crystal	symmetry	case	functional	remark	result	lab value
InAuSb2	#160	-	revPBE	doubtful: it includes the strain energy of another functional's geometry	energy of formation 0.01 eV/atom	-
ordered Cd0.75Hg0.25S	#156	-2% uniaxial deformation along [11-20]	r2SCAN	-	volume 25.5 Å³/atom	-
ordered W0.5Mo0.5SSe	-	ultrathin sheet, uniaxially strained by +1.6% along a shortest lattice vector	Stillinger-Weber (force field)	without LO-TO splitting	top optical phonon 466 cm-1	-
InAl5As6	#156	applied [1-100]–[11-20] shear of +2.4%	AM05	-	computed smallest direct gap 1.036 eV	-
α-quartz silicon dioxide	#154	-	rev-vdW-DF2	-	volume 12.2 Å³/atom	volume = 12.56 Å³/atom (diffraction)
RuNi2Cu2	#12	under biaxial strain of -3% in the (100) plane	PBEsol	-	lattice constant a 7.939 Å; lattice constant b 3.440 Å; lattice constant c 5.490 Å; density 10.25 g/cm³; mean distance to the nearest neighbour 2.433 Å; shortest distance from Ni to its first shell of neighbours 2.430 Å	-
Ag2TiWO6	#146	-	PBEsol	doubtful	hole mass (harmonic mean over directions) 1.804 m_e	-
InBPSb	R3m	at 1.5 GPa	PBEsol	-	lowest optical phonon at the zone centre (negative if imaginary) 60.64 cm⁻¹	-